Computed values

Calculations on europium(III) tungstate in No. 15 with HSE yield an optical dielectric constant of 3.70.
Calculations on hcp erbium metal with r²SCAN+D3 yield a unit-cell edge length a of 3.531 angstrom and a lattice parameter c of 5.649 angstrom. Experiment gives Er (P63/mmc) a = 3.559, c = 5.587 Å (α, hcp).
Calculations on K2CrO4 in Pnma with optB88-vdW yield a formation energy from the elements of -2.27 eV per atom. In experiments on it, the formation enthalpy is -1383 kJ/mol (orthorhombic, 298 K).
With optB86b-vdW, we obtain for cubic Y2O3 in Ia-3 a compression modulus of 145 GPa. In the lab, Y2O3 (Ia-3) shows a bulk modulus of 143 GPa.
With rev-vdW-DF2, we obtain for trinickel boride in No. 62 an average volume per atom of 9.3 Å3/atom. Measurements on Ni3B (Pnma) find a volume of 9.48 Å³/atom (293 K, diffraction).
With BLYP, we obtain for GaMo4S8 in No. 216 a spin magnetic moment μS on the molybdenum atom of 0.17 Bohr magnetons.
Calculations on hexagonal yttrium orthoaluminate in No. 194 with PBE+D3 yield an average volume per atom of 11.8 Å3/atom. When it is measured, the volume is 12.34 Å³/atom (diffraction).
Calculations on Co3S2Sn2 in No. 166 with PBE+D3 yield an average volume per atom of 15.1 Å3/atom. In experiments on it, the volume is 15.54 Å³/atom (diffraction).
Calculations on half-Heusler CoSbZr with PBE+D3 yield a compressional wave velocity vp of 5.64 km s⁻¹, a vT of 3.23 km s⁻¹ and a θ_Debye of 404 K. In the lab, it shows a longitudinal speed of sound of 5.488 km/s (half-Heusler, ceramic), a transverse speed of sound of 3.134 km/s (quoted via Li et al. 2015) and a Debye temperature of 392 K (polycrystal, from elastic constants, from speeds of sound).
With SCAN, we obtain for 1T-vanadium diselenide in No. 164 (remark: the same as without the splitting, since it is a metal in SCAN) a highest zone-center phonon frequency with LO-TO splitting of 314 cm^-1.
Calculations on niobium subcarbide in No. 62 with LAK yield a formation energy from the elements of -0.58 eV per atom. Measurements on Nb2C (α, orthorhombic) find a formation enthalpy of -191.5 kJ/mol.
Calculations on fcc palladium hydride with LAK yield a rigidity modulus μ of the isotropic aggregate of 34.3 GPa, a Young's modulus (isotropic average) of 95.6 GPa, an effective isotropic Poisson ratio of 0.394, an elastic stiffness coefficient c11 of 168 GPa, an elastic stiffness coefficient c12 of 141 GPa and an elastic stiffness coefficient c13 of 141 GPa.
With r²SCAN+D3, we obtain for Yb-211 (BaCuO5Yb2) a formation energy from the elements of -2.81 eV per atom.
With GGA-PBEsol, we obtain for palladium silicide in No. 189 a unit-cell edge length a of 6.461 angstrom and a lattice parameter c of 3.453 angstrom. When it is measured, a = 6.49, c = 3.43 Å (C22).
Calculations on Ca3Cr2Si3O12 in Ia-3d with GGA-PBE yield an elastic stiffness coefficient c33 of 274 GPa, an elastic stiffness coefficient c44 of 76.8 GPa and an elastic stiffness coefficient c66 of 76.8 GPa. Experiment gives it a C44 of 84 GPa (uvarovite, garnet, single crystal, 298 K).
With SCAN, we obtain for YbB6 in Pm-3m an average volume per atom of 9.8 Å3/atom.